Computed values

Q: What does PBE+D3(BJ) give for a two-dimensional crystal of VSSe (bilayer, 180° twist, Se on top of Se)?
A: The density of states within about 0.2 eV of the Fermi level is 0.615 states/eV per atom, the spin polarisation near the Fermi level is -0.18 % and the largest spin moment on one atom is 0.525 μB.

Task: estimate the DFT (PBEsol) result for ordered Hf0.5Zr0.5N [No. 187].
Answer: density of states within about 0.4 eV of the Fermi level 0.248 states/eV per atom

Task: estimate the DFT-LDA result for a two-dimensional crystal of CrSe2 (bilayer, 180° twist, Se on top of Se).
Answer: net moment 0.7 μB/atom

Q: What does DFT (PBEsol) give for CoPtNi [No. 44]?
A: The lattice constant a is 2.622 Å, the lattice constant b is 3.574 Å, the lattice constant c is 7.753 Å, the density is 14.29 g/cm³, the mean distance to the nearest neighbour is 2.532 Å and the mean distance from Ni to its 12 nearest neighbours is 2.576 Å.

Q: What does DFT (r2SCAN) give for cubic Laves phase CaIr2 (remark: doubtful: it includes the strain energy of another functional's geometry)?
A: The energy of formation is -0.5 eV/atom.

Q: What does DFT (PBE) give for HfWC [No. 156]?
A: The density of states within about 0.4 eV of the Fermi level is 0.428 states/eV per atom.

Task: estimate the DFT (r2SCAN) result for LiLaCdAs2 [No. 47].
Answer: energy of formation -0.9 eV/atom

Q: What does optB88-vdW give for ScYInGaN4 [No. 160] ((1+1) SL)?
A: The hole mass (harmonic mean over directions) is 0.614 m_e.

Q: What does HSEsol give for a two-dimensional crystal of SbGaSe2S (parallel bilayer, Se-on-S stacking)?
A: The calculated smallest direct gap is 1.533 eV.

Task: estimate the PBE+D3(BJ) result for a two-dimensional crystal of BiSbTe3 (bilayer, 180° twist, Te on top of Te).
Answer: binding energy of the two layers 0.236 J/m²

Task: estimate the DFT-LDA result for a two-dimensional crystal of WSSe (2L, θ = 180°, S atop W).
Answer: calculated band gap 1.0 eV

Task: estimate the DFT (r2SCAN) result for a two-dimensional crystal of Zn2PBr (2L, θ = 180°, Br atop P) (remark: doubtful).
Answer: electron affinity 4.0 eV

Q: What does PBE+D3 give for ordered Sr3Sn0.5Ge0.5O [No. 123] ((1+1) SL)?
A: The energy of formation is -1.5 eV/atom.

Task: estimate the DFT-LDA result for a two-dimensional crystal of NbS2 (2L, θ = 0°, S-over-hollow registry).
Answer: density of states within about 0.2 eV of the Fermi level 0.836 states/eV per atom

Experimentally, GaP (F-43m) has a volume of 20.24 Å³/atom (diffraction).
Task: estimate the DFT (PBEsol) result for zinc blende GaP [No. 216].
Answer: volume 21 Å³/atom

Task: estimate the DFT (PBE) result for a two-dimensional crystal of C (remark: doubtful).
Answer: work function 4.3 eV